Computed values

| formula | space group | case | method | remark | result | lab value |
|---|---|---|---|---|---|---|
| orthorhombic PtRhB2 | F222 | - | r2SCAN | - | volume per atom 13.4 Å3/atom | - |
| monoclinic Mn2Fe2PdNi | P2/m | - | r2SCAN | - | density of states within about 0.2 eV of the Fermi energy 0.693 states/eV per atom; degree of spin polarisation around EF -56.81 %; max. atomic spin moment ms 3.679 μB | - |
| monoclinic Sr2ScSbO6 | C2/m | - | PBEsol | - | calculated VBM–CBM gap 3.68 eV | - |
| monoclinic Ca2Cu3Ga | Cm | - | BEEF-vdW | - | ΔEf -0.25 eV per atom | - |
| tetragonal Y2ZrP3 | I4/mmm | +0.5% equibiaxial strain in (001) | r2SCAN | - | lattice constant a 3.940 angstrom; c 16.55 angstrom; mass per unit volume 4.681 g/cm3; average distance from each atom to its closest neighbor 2.714 angstrom; shortest Zr–neighbor distance in the first coordination shell 2.674 angstrom; first-shell Zr bond distance (max.) 2.786 angstrom | - |
| tetragonal SnZrSe4 | I-4 | - | PBEsol | - | lowest ω_opt(Γ) (< 0 if imaginary) 36.73 cm⁻¹ | - |
| trigonal SrCoO6I | P312 | - | MS2 | - | ΔEf -1.59 eV per atom | - |
| monoclinic Ti6Al3CN2 | Cm | - | PBEsol | - | calculated VBM–CBM gap 0.00 eV | - |
| tetragonal Ta3PdZn2 | P4/mmm | - | PBEsol | - | compression modulus 190 GPa | - |
| cubic Sr8RuIr3 | Pm-3m | - | OFR2 | - | ΔEf 0.09 eV per atom | - |
| cubic Rb3SeO4H | P-43m | - | MACE-MPA-0 (machine-learned potential) | - | volume per atom 22.5 Å3/atom | - |
| tetragonal zinc germanium phosphide | P-4m2 | - | PBEsol | - | lowest ω_opt(Γ) (< 0 if imaginary) 90.81 cm⁻¹ | - |
| Pb2CdS3 | Immm | - | HSE06 | - | volume per atom 24.5 Å3/atom | - |
| rhombohedral SrPbSSe | R3m | - | PBEsol | - | long-wavelength index of refraction (isotropic average) 2.834 | - |
| Sr3AgPd2Zn3Ga3 | Cm | - | PET-MAD-S 1.6 (machine-learned potential) | - | volume per atom 23.1 Å3/atom | - |
| GaBiO4 | Cmmm | - | SevenNet-l3i5 (machine-learned potential) | without LO-TO splitting | ω_max(Γ) 609 cm⁻¹ | - |
| orthorhombic ordered PtSe0.5S0.5 | Fmmm | - | OFR2 | - | calculated VBM–CBM gap 0.23 eV | - |
| rhombohedral ordered Cd0.25Zn0.75S | R3m | at 3 gigapascals | HSE06 | - | calculated direct gap Eg,dir 2.805 eV | Cd0.25Zn0.75S (alloy, P63mc): band gap 3.2 eV (film, optical absorption) |
| cubic cadmium fluoride | - | - | GW (G₀W₀@HSE06) | - | calculated direct gap Eg,dir 7.243 eV | smallest direct gap 8.7 eV |
| CuGaAl | P4/nmm | - | r²SCAN+SOC | - | volume per atom 15.7 Å3/atom | - |
| rhombohedral HfV2C2 | R-3m | - | TPSS | - | volume per atom 11.6 Å3/atom | - |
| trigonal MgLaCo2P2 | P-3m1 | - | PBEsol+SOC | - | density of states within about 0.2 eV of the Fermi energy 0.594 states/eV per atom | - |
| beta-arsenic tritelluride | R-3m | +1.6% equibiaxial strain in (0001) | HSE06+D3(BJ) | - | calculated direct gap Eg,dir 0.215 eV; strain energy per atom 4.118 meV per atom; average in-plane stress (σxx + σyy)/2 (tensile > 0) 1.569 GPa | unstrained As2Te3 (C2/m): band gap 1.0 eV (298 K) |
| orthorhombic lanthanum silver oxysulfide | Cmme | with the lattice vectors of LaAuOS | PBEsol+U | - | calculated VBM–CBM gap 1.57 eV | - |